{"compound": "Pd2Mo", "space_group": "I4/mmm", "method": "r2SCAN meta-GGA", "bulk elastic modulus [GPa]": 217}
{"compound": "Zn3Ir3Co2", "space_group": "Pmmn", "system": "2 + 2 superlattice", "method": "MACE-MPA-0 (machine-learned potential)", "bulk elastic modulus [GPa]": 185}
{"compound": "wurtzite ZnS", "space_group": "P63mc", "experiment": "bulk modulus 80 GPa (energy-dispersive x-ray diffraction in a diamond anvil cell)", "method": "DFT (PBEsol)", "bulk elastic modulus [GPa]": 79}
{"compound": "Sb3Te2", "space_group": "R-3m", "method": "PET-OMat-S (machine-learned potential)", "remark": "doubtful: it relaxed to a cell whose proportions differ from the given one's by over 8%", "bulk elastic modulus [GPa]": 38}
{"compound": "CdMnCs2Br6", "space_group": "P-3m1", "system": "1 + 1 superlattice", "method": "LDA+U", "bulk elastic modulus [GPa]": 21}
{"compound": "CoMnW4Ti2", "space_group": "P21/m", "system": "2 + 2 superlattice", "method": "MACE-MPA-0 (machine-learned potential)", "bulk elastic modulus [GPa]": 231}
{"compound": "TaTiW2", "space_group": "Pmma", "system": "2 + 2 superlattice", "method": "EAM (force field)", "bulk elastic modulus [GPa]": 231}
{"compound": "Ag2KFrTe2", "space_group": "P-3m1", "method": "PET-MAD-S 1.6 (machine-learned potential)", "bulk elastic modulus [GPa]": 24}
{"compound": "SnCo2Mn", "space_group": "P4/mmm", "method": "r2SCAN meta-GGA", "bulk elastic modulus [GPa]": 151}
{"compound": "InNi2Y", "space_group": "Pmma", "method": "SevenNet-l3i5 (machine-learned potential)", "bulk elastic modulus [GPa]": 87}
{"compound": "Au10CrTi", "space_group": "Pmma", "system": "2 + 2 superlattice", "method": "PET-OMat-S (machine-learned potential)", "bulk elastic modulus [GPa]": 125}
{"compound": "ZnMnSr2O2S2", "space_group": "P3m1", "method": "PET-OMat-S (machine-learned potential)", "bulk elastic modulus [GPa]": 60}
{"compound": "SnCo2Cu", "space_group": "P4/mmm", "method": "r2SCAN meta-GGA", "remark": "doubtful: it relaxed to a cell whose proportions differ from the given one's by over 8%", "bulk elastic modulus [GPa]": 141}
{"compound": "Pb2RuFeNb2Li2", "space_group": "P-4m2", "system": "1 + 1 superlattice", "method": "SevenNet-0+D3(BJ) (machine-learned potential)", "bulk elastic modulus [GPa]": 141}
{"compound": "Al2SSe2", "space_group": "I41md", "method": "PET-OMat-S (machine-learned potential)", "bulk elastic modulus [GPa]": 27}
{"compound": "Rh2IrCoMo2Ta2", "space_group": "Pmmm", "system": "1 + 1 superlattice", "method": "HSE06 hybrid DFT", "bulk elastic modulus [GPa]": 285}
{"compound": "Ca2Sn2AsP", "space_group": "P4mm", "method": "HSE06 hybrid DFT", "bulk elastic modulus [GPa]": 48}
{"compound": "GaAlCr4", "space_group": "P4/nmm", "system": "2 + 2 superlattice", "method": "DFT (PBEsol)", "bulk elastic modulus [GPa]": 206}
{"compound": "CuCaBaLiO4", "space_group": "Pmmm", "system": "1 + 1 superlattice", "method": "SevenNet-l3i5 (machine-learned potential)", "bulk elastic modulus [GPa]": 81}
{"compound": "NiCoPdPt3Si3Ge3", "space_group": "P1", "system": "2 + 2 superlattice", "method": "MACE-MPA-0 (machine-learned potential)", "bulk elastic modulus [GPa]": 146}
{"compound": "PtNiCoFe", "space_group": "Pm", "system": "2 + 2 superlattice", "method": "PET-OMat-S (machine-learned potential)", "bulk elastic modulus [GPa]": 136}
{"compound": "InCuTb2C", "space_group": "P4/mmm", "method": "SevenNet-0 (machine-learned potential)", "bulk elastic modulus [GPa]": 86}
{"compound": "SnAg2As2", "space_group": "P-3m1", "method": "SevenNet-0 (machine-learned potential)", "bulk elastic modulus [GPa]": 57}
{"compound": "rutile-type RuO2", "experiment": "bulk modulus 270 GPa", "method": "PET-OMat-S (machine-learned potential)", "bulk elastic modulus [GPa]": 258}